DFT results

formula, symmetry, system, observed, theory, remark, result
wurtzite SeZn, -, -, -, DFT-PBEsol, -, lowest optical phonon frequency at Γ (imaginary shown as negative) 54.54 cm^-1
GeMn5NiSn, "Amm2, orthorhombic", -, -, DFT-PBE, -, net magnetic moment μ 1.11 Bohr magnetons per atom
CuCrS2, R3m, "+3% biaxial strain in the (0001) plane, other dimensions held", "unstrained CuCrS2 (R3m): ordered moment = 2.37 μB (for Cr, by neutron diffraction)", DFT-PBEsol, -, largest local magnetic moment (spin contribution) 2.684 μB; E_strained − E_unstrained 16.83 meV/atom
CaO3Ta, "I4/mcm, tetragonal", -, -, SevenNet-l3i5 (machine-learned potential), without LO-TO splitting, ω_max(Γ) 698 cm^-1
Li2NbO6Ta, "R-3, rhombohedral", -, -, DFT-PBEsol, -, elastic stiffness coefficient c13 104.9 GPa; elastic stiffness coefficient c33 285.4 GPa; elastic stiffness coefficient c44 111.4 GPa; ν (Hill average) 0.227; longitudinal sound velocity vl (polycrystalline) 6.835 km/s; polycrystalline shear wave velocity 4.062 km/s
CuZr, Pm-3m, +1.6% uniaxial strain along [110], -, MACE-MPA-0 (machine-learned potential), -, mean atomic volume 17.6 Å³/atom
alpha-quartz GeO2, -, [1-100] axis strained uniaxially by +1.5%, "unstrained GeO2 (hexagonal, quartz type, P3121): band gap = 6.6 eV", HSE06@PBE, -, calculated bandgap 5.27 eV
Ti2AlCu, P4/mmm, on the lattice of Ti2CoCu, -, DFT-PBEsol, -, density of states within about 0.2 eV of the Fermi energy 0.909 states/eV per atom; mean Fermi velocity ⟨vF⟩ 2.046 10⁵ m/s
Cr2Hf2N5Zr, "R3m, rhombohedral", +0.5% biaxial strain parallel to (0001), -, TPSS, -, density of states within about 0.2 eV of the Fermi energy 0.249 states/eV per atom; spin polarization near the Fermi level -35.22 %; largest local magnetic moment (spin contribution) 2.444 μB
ScGaO3, Cm, -, -, DFT-PBE, -, mean atomic volume 11.6 Å³/atom
CsCNS, Pnma, "+1% biaxial strain in the (001) plane, other dimensions held", -, DFT (r2SCAN), -, harmonic mean of the directional hole effective masses 4.857 m_e
AlGaO3, "R-3, rhombohedral", -0.8% biaxial strain parallel to (0001), -, DFT-PBE, -, unit-cell edge length a 4.890 Å; c-axis lattice parameter 13.46 Å; calculated density 5.172 g/cm³; mean nearest-neighbor separation 1.890 Å; shortest Ga–X distance (X in the first shell) 1.926 Å; distance from Ga to its farthest first-shell neighbor 2.121 Å
Hf, "Fm-3m, cubic", -, -, DFT (LDA), -, density of states within about 0.2 eV of the Fermi energy 1.380 states/eV per atom; mean Fermi velocity ⟨vF⟩ 5.093 10⁵ m/s
In2GaP3, I-4m2, -, -, GW (G0W0 from PBE), -, calculated direct band gap 1.500 eV
Mo2Fe, Fmmm, -, -, EAM (force field), -, mean atomic volume 14.4 Å³/atom
Nb3Pb, Pm-3m, -, "Nb3Pb (A15, Pm-3n): band gap = 0 eV (a metal, no gap)", DFT (LDA), -, calculated bandgap 0.00 eV
O2Th, "Fm-3m, cubic", "+5.4% shear, axes [001] and [110]", "unstrained O2Th (fluorite (cubic), Fm-3m): band gap = 5.4 eV (single crystal, spectroscopic ellipsometry)", HSEsol, -, calculated direct band gap 6.131 eV
H2Pb, "P4_12_12, tetragonal", -, -, LAK, -, calculated bandgap 1.83 eV
Ag2CoCu2, "R3m, rhombohedral", -, -, DFT-PBEsol, -, mean atomic volume 13.5 Å³/atom
MoAg, Cmmm, -1.6% biaxial strain in the (001) plane, -, PET-OMat-S (machine-learned potential), -, mean atomic volume 16.1 Å³/atom
O6SnWYb, "P4mm, tetragonal", at 9 GPa, -, DFT-PBEsol, doubtful, density of states within about 0.2 eV of the Fermi energy 0.038 states/eV per atom
HfO6Pb2Sn, "P4mm, tetragonal", +0.5% biaxial strain parallel to (001), -, rev-vdW-DF2, -, calculated bandgap 2.34 eV
O3PbTi, "R3m, rhombohedral", lattice fixed to that of BaTiO3, -, PBE0, "doubtful: the step to a band edge, which was taken from another method's bands, may not hold here", calculated direct band gap 4.439 eV
Br4PbSn, "P2/m, monoclinic", "+3.6% shear, axes [010] and [001]", -, DFT (LDA), -, electron effective mass m* 0.37 m_e